DFT results

With PET-MAD-S 1.6 (machine-learned potential), we obtain for rock-salt PbSe in Fm-3m (-0.8% uniaxial strain along [110]) an average volume per atom of 29.5 Å³/atom. When unstrained PbSe (Fm-3m) is measured, the volume is 28.71 Å³/atom (diffraction).
Calculations on Mn6AuInC2 in P4/mmm with MACE-MPA-0 (machine-learned potential) yield an average volume per atom of 12.6 Å³/atom.